Simulation summary

Ba6SiGeI4 (0 1 0) surface (space group Fdd2, No. 43), film thickness 7.1 Å
functional: PBE
ionization energy: 2.6 eV

BiSbN2F2 (space group C2/c, No. 15), two-dimensional structure, 2-layer
functional: PBE+D3(BJ)
ionization energy: 6.5 eV

GeSiO4 (0 0 1) surface (space group P2/c, No. 13), film thickness 9.3 Å
functional: PBE
ionization energy: 7.4 eV

rock-salt MgO (0 0 1) surface, film thickness 6.2 Å
functional: PBE
ionization energy: 5.2 eV
experimental value: MgO (Fm-3m): ionisation energy = 6.7 eV (MIES)

WMoS2Se2 (space group Pm, No. 6), two-dimensional structure, 2-layer
functional: r²SCAN+rVV10
remark: doubtful
ionization energy: 6.0 eV

Li2Sr2CTe (1 0 0) surface (space group Pmn21, No. 31), film thickness 8.2 Å
functional: PBEsol
ionization energy: 2.5 eV

PtS2 (space group P-3m1, No. 164), two-dimensional structure, 4-layer
functional: PBEsol
ionization energy: 5.4 eV

CaF2 (0 1 0) surface (space group Pnma, No. 62), film thickness 7.1 Å
functional: PBEsol
ionization energy: 7.9 eV
experimental value: CaF2 (Fm-3m): ionisation energy = 11.96 eV (printed as work function, counted from valence band top)

SnGeS2Se2 (space group Pm, No. 6), two-dimensional structure, 2-layer
functional: r²SCAN+rVV10
remark: doubtful
ionization energy: 6.0 eV

AlB3N3P (space group Cm), (010) surface, 5.6 Å film
functional: HSE06@PBE
ionization energy: 6.1 eV

ZnGaPS (11-20) surface (space group R3m, No. 160), film thickness 3.8 Å
functional: HSE06@PBE
ionization energy: 6.5 eV

Zr4CAs4 (1 0 0) surface (space group I4/mmm, No. 139), film thickness 4.6 Å
functional: PBE
ionization energy: 4.3 eV

Cd2PCl (space group P3m1, No. 156), two-dimensional structure, layer number N = 1
functional: PBEsol+D3
remark: doubtful
ionization energy: 4.2 eV

Sn2S3Se (space group Pm, No. 6), two-dimensional structure, 2-layer
functional: PBE+D3(BJ)
remark: doubtful
ionization energy: 6.4 eV

Cs2HfCl6 (1 1 1) surface (space group Fm-3m, No. 225), film thickness 17.9 Å
functional: HSE06@PBE
ionization energy: 7.8 eV

wurtzite ZnSe (10-10) surface, film thickness 7.0 Å
functional: PBEsol
ionization energy: 5.8 eV
experimental value: ZnSe (F-43m): ionisation energy = 6.82 eV (vacuum-cleaved surface)

BiSb3Te6 (space group Pm, No. 6), two-dimensional structure, 2-layer
functional: PBE+D3(BJ)
ionization energy: 4.7 eV

3R-MoS2 (space group R3m), sheet, 2 layers
functional: LDA
remark: doubtful
ionization energy: 5.5 eV
experimental value: MoS2 (2H monolayer, P63/mmc): ionisation energy = 6.02 eV (monolayer, UPS)

K4HfCS6 (0 1 0) surface (space group Imm2, No. 44), film thickness 17.0 Å
functional: r²SCAN
ionization energy: 4.8 eV

GeSi5 (1 0 0) surface (space group Imm2, No. 44), H-terminated 5.8 Å slab
functional: PBEsol
ionization energy: 4.8 eV

zinc-blende SiGe (space group F-43m), (110) surface, 15.9 Å film, hydrogen-capped
functional: PBEsol
ionization energy: 4.4 eV

ZnO (1 1 0) surface (space group F-43m, No. 216), film thickness 6.4 Å
functional: r²SCAN
ionization energy: 6.1 eV
experimental value: ZnO (P63mc): ionisation energy = 7.92 eV

rock-salt NaF (space group Fm-3m), (001) surface, 6.8 Å film
functional: LDA
ionization energy: 7.2 eV

tetragonal SrTiO3 (space group I4/mcm), (100) surface, 8.2 Å film
functional: PBE
ionization energy: 6.1 eV
experimental value: SrTiO3 (cubic perovskite, Pm-3m): ionisation energy = 7.5 eV ((001) face, photoelectron spectroscopy)